DFT results

[DFT-HSE06] NiAs-type ScTe, +2% biaxial strain in the (11-20) plane, other dimensions held (remark: without LO-TO splitting): maximum zone-center phonon frequency (no LO-TO splitting) = 198 cm^-1
[DFT-HSE06] NaLuSb₂O₆ (R3): computed smallest direct gap = 3.243 eV
[rev-vdW-DF2] Al₂S₂IBr (Cm) (remark: doubtful): directional harmonic mean hole mass ⟨1/mh*⟩⁻¹ = 0.731 m₀
[DFT (LDA)] TaNiRhZn (I-4m2): formation energy from the elements = -0.41 eV atom⁻¹
[SCAN+rVV10] MgTe (P4₂/mnm), at 1 GPa: computed smallest direct gap = 3.090 eV [measured: MgTe (F-43m) at ambient pressure: band gap = 3.5 eV (quoted in the Experimental column of Table 1)]
[DFT (LDA)] Ti₃Ru₂Ga (P4/mmm), on the lattice of Ti3Fe2Ga: mean density of states in a window of roughly ±0.2 eV centred on EF = 0.406 states/eV per atom
[DFT-r2SCAN] In₂SnTeO₈ (Cmmm) (remark: without LO-TO splitting): maximum zone-center phonon frequency (no LO-TO splitting) = 760 cm^-1
[DFT-r2SCAN] In₃P₂ (P-3m1): cell volume per atom = 24.7 Å3/atom
[DFT-PBEsol] LaCd (R-3m): mean density of states in a window of roughly ±0.4 eV centred on EF = 1.076 states/eV per atom, shear modulus (VRH average) = 18.81 GPa, E_VRH = 50.18 GPa, elastic tensor component C11 = 89.35 GPa, elastic tensor component C12 = 35.98 GPa, elastic tensor component C13 = 26.09 GPa
[DFT-r2SCAN] SrMg₂PAs (P3m1): formation energy from the elements = -1.16 eV atom⁻¹
[DFT-PBEsol] NaAgTe (Cmme): compression modulus = 18 GPa
[DFT-r2SCAN] HgCd₃O₄ (Pmmm), +3% uniaxial strain along [010]: cell volume per atom = 13.5 Å3/atom
[PET-OMat-S (machine-learned potential)] NaIrTe₂ (P6₃/mmc), -0.75% biaxial strain in the (0001) plane (remark: without LO-TO splitting): maximum zone-center phonon frequency (no LO-TO splitting) = 177 cm^-1
[DFT-r2SCAN] ScGaN₂ (P2/m): cell volume per atom = 10.4 Å3/atom
[DFT-PBEsol] La₂CoSn (R3m) (remark: without LO-TO splitting): maximum zone-center phonon frequency (no LO-TO splitting) = 191 cm^-1
[SG4] Pb₅Ge₂Si₃ (Imm2): computed energy band gap = 0.00 eV
[WC] W4Cu (I4/m) (remark: doubtful: it includes the strain energy of another functional's geometry): formation energy from the elements = 0.30 eV atom⁻¹
[PET-OMAD-S+D3(BJ) (machine-learned potential)] ScLiTe2 (R3m): lowest optical-branch frequency at the BZ center (negative for an imaginary mode) = 78.70 cm^-1
[DFT-r2SCAN] Cu₂ZnHfS₄ (I-42m), +1.6% biaxial strain in the (001) plane, other dimensions held: lowest optical-branch frequency at the BZ center (negative for an imaginary mode) = 67.88 cm^-1, relative permittivity εr (electronic contribution, averaged over directions) = 7.339, polarization-averaged long-wavelength refractive index = 2.709
[RPA@r²SCAN] TaPt (Pmma): formation energy from the elements = -0.66 eV atom⁻¹
[DFT-r2SCAN] Cs₂Ag₂SeTe (P-6m2): ρ_calc = 5.406 g cm⁻³, average nearest-neighbour interatomic distance = 3.082 angstrom, lattice parameter along the a axis = 4.728 angstrom, cell length c = 10.92 angstrom, average of the 12 shortest interatomic distances from the Cs site = 3.861 angstrom
[DFT-PBEsol] Al₅As₂P₃ (R3m), -1.5% biaxial strain in the (0001) plane: E_strained − E_unstrained = 5.387 meV/atom, average in-plane normal stress (+ tensile, − compressive) = -2.741 GPa
[SevenNet-l3i5 (machine-learned potential)] Fe8Co3Ni (C2/m): compression modulus = 263 GPa
[DFT-r2SCAN] ScGa₂AlN₄ (P-4m2), -3% biaxial strain in the (110) plane: E_strained − E_unstrained = 16.42 meV/atom, average in-plane normal stress (+ tensile, − compressive) = -7.525 GPa